DFT results

At the HSE06 level, CuPd (space group C2/m) shows a volume of 13.5 A^3/atom. When CuPd (Pm-3m) is measured, the volume is 13.34 Å³/atom (diffraction).
At the r2SCAN level, Sn2SbAs5 (space group Fmm2) shows a volume of 24.3 A^3/atom.
According to PET-OMat-S (machine-learned potential), gamma-AgMgSb has a volume of 23.5 A^3/atom. Experiment gives AgMgSb (I-4c2) a volume of 22.27 Å³/atom (diffraction).
According to r2SCAN, ordered Ba₀.₇₅Ca₀.₂₅S (space group Cmmm) has a volume of 30.7 A^3/atom.
According to PBEsol, Li₆PN (space group P-3m1) ((2,2) superlattice) has a volume of 11.6 A^3/atom.
According to PET-OMAD-S+D3(BJ) (machine-learned potential), SiTe (space group Cmc2₁) (-3% isotropic strain within the (010) plane) (remark: doubtful: it relaxed to a cell whose proportions differ from the given one's by over 8%) has a volume of 24.4 A^3/atom.
According to HSE06, Si₆CSn₂Ge₃ (space group C2) has a volume of 20.6 A^3/atom.
According to r2SCAN, CdBe₃Se₂Te₂ (space group Fmm2) has a volume of 22.5 A^3/atom.
According to PET-OMAD-S (machine-learned potential), Al₂GaP₂As (space group P3m1) (+2% uniaxial strain parallel to [11-20]) has a volume of 21.3 A^3/atom.
At the r2SCAN+D3(BJ) level, kawazulite (Bi₂Te₂Se) (-3% uniaxial strain parallel to [1-100]) shows a volume of 32.6 A^3/atom.
According to PBEsol, CaTiNi2 (space group P4/mmm) has a volume of 15.9 A^3/atom.
At the r2SCAN level, GaIn₂BSbP₃ (space group Pmm2) shows a volume of 22.3 A^3/atom.
According to GFN1-xTB (tight binding), Ni3Si (space group Pm-3m) (-1% uniaxial strain along [110]) has a volume of 12.6 A^3/atom.
At the r2SCAN level, Fe3N (space group P6322) shows a volume of 10.2 A^3/atom. Measurements on it find a volume of 10.58 Å³/atom (diffraction).
According to r2SCAN+rVV10, NiTiSi₄ (space group P4/mmm) (+0.8% isotropic strain within the (100) plane) has a volume of 14.6 A^3/atom.
At the MACE-MPA-0 (machine-learned potential) level, Sc₂S₃ (space group R-3) (at 1.5 GPa) shows a volume of 21.3 A^3/atom.
At the LDA level, BaGa2Se4 (space group Cccm) shows a volume of 27.2 A^3/atom.
According to r2SCAN, 2H β-CuCNS has a volume of 16.9 A^3/atom. As measured, CuCNS (Pbca) has a volume of 16.53 Å³/atom (diffraction).
According to WC, Ga₃P₂As (space group P3m1) (-1.5% isotropic strain within the (0001) plane) has a volume of 20.9 A^3/atom.
According to r2SCAN+rVV10, ZnCu₂GeTe₃S (space group Cm) (+2.4% uniaxial strain parallel to [010]) has a volume of 24.7 A^3/atom.
According to LDA, NiCu2 (space group P-3m1) has a volume of 10.6 A^3/atom.
At the PBEsol level, VBi₂SbO₈ (space group I-4) (at 10 GPa) shows a volume of 12.3 A^3/atom.
At the HSE06 level, zinc-blende CdSe (space group F-43m) shows a volume of 29.0 A^3/atom. Experimentally, CdSe (P63mc) has a volume of 28.05 Å³/atom (diffraction).
At the HSE06 level, wurtzite CdTe shows a volume of 35.4 A^3/atom. In the lab, CdTe (F-43m) shows a volume of 34.01 Å³/atom (diffraction).
According to MACE-MPA-0 (machine-learned potential), NiRh₂Hf (space group P4/mmm) has a volume of 14.7 A^3/atom.
According to PBEsol, BeS (space group P42/mnm) has a volume of 14.9 A^3/atom.
According to PBEsol, Ni₂Co₂Ru (space group R-3m) has a volume of 11.2 A^3/atom.
According to HSE06+D3(BJ), 3R-WS2 (space group R3m) (at 1.5 GPa) has a volume of 16.3 A^3/atom. Measurements on WS2 (R3m) at ambient pressure find a volume of 17.74 Å³/atom (diffraction).
At the r2SCAN level, beta-Ge3N4 (space group P63/m) shows a volume of 12.4 A^3/atom.
According to r2SCAN+D3(BJ)-ATM, AlSc₂YN₄ (space group R-3m) (-1.6% isotropic strain within the (10-10) plane) has a volume of 11.1 A^3/atom.
At the SCAN+rVV10 level, NbAlO₄ (space group Cmmm) shows a volume of 10.2 A^3/atom.
At the MACE-MPA-0 (machine-learned potential) level, PdGa₅Nb₂ (space group C222) shows a volume of 15.8 A^3/atom.